First-principles data

Task: estimate the r²SCAN result for InAu₂Sb [#166].
Answer: computed band gap Eg 0.00 eV

Q: What does HSE06 give for a (101)-oriented surface of Ag₂Al [#129] (11.1 Å thick) (remark: doubtful: it includes the strain energy of another functional's geometry)?
A: The surface formation energy is 0.84 J/m².

Task: estimate the HSE06 result for a neutral S interstitial in Tl₂PbHfS₄ [#15] (32-atom cell, chemical potentials of the pure elements) (remark: doubtful: it includes the strain energy of another functional's geometry).
Answer: formation energy 1.25 eV

Task: estimate the r2SCAN+D3(BJ)-ATM result for a sheet of AgBrCl (remark: doubtful).
Answer: electron work function 6.50 eV

Task: estimate the r2SCAN+SOC result for Sc3ZnN2 [P63/mmc].
Answer: D(E) averaged from about 0.4 eV below to about 0.4 eV above EF 0.460 states/eV per atom

Q: What does PBEsol give for a (111)-oriented surface of L12 AgCu₃ (4.3 Å thick)?
A: The computed band gap Eg is 0.00 eV.

Q: What does SCAN+rVV10 give for Au on the Mo site in ZrMo₂O₈ [#164] (Au doping level: 16.7%)?
A: The total magnetization of the cell is 1 Bohr magnetons and the highest spin moment of any atom is 0.319 Bohr magnetons.

Q: What does LDA give for neutral antisite Au on the Mg sublattice in Mg₂Au₂Ag [#127] (30-atom cell, chemical potentials of the pure elements) (remark: doubtful: it includes the strain energy of another functional's geometry)?
A: The formation energy is 1.17 eV.

Q: What does r²SCAN give for YCd₁₅Se₁₆ [#229]?
A: The lattice parameter a is 11.41 Å.

In experiments on Sn2TiO4 (P42/mbc), the optical gap is 1.5 eV (roughly, the onset of the photovoltage, at an unstated temperature, by surface photovoltage spectroscopy, on a powder).
Q: What does LDA give for Ag on the Sn site in Sn₂TiO₄ [#135] (1 out of 8)?
A: The computed maximum gap around the Fermi energy is 0.973 eV and the computed ε(lowest unoccupied) − ε(highest occupied) is 0.000 eV.

Q: What does PBEsol give for Hf₂ZrTiN₂ [#38]?
A: The D(E) averaged from about 0.4 eV below to about 0.4 eV above EF is 0.475 states/eV per atom.

Q: What does r²SCAN give for the (0001) surface of ilmenite-type ZnSnO3 [R-3] (4.7 Å film)?
A: The average nearest-neighbor distance is 1.930 Å, the slab thickness between the outermost nuclei is 2.884 Å and the min. internuclear distance is 1.897 Å.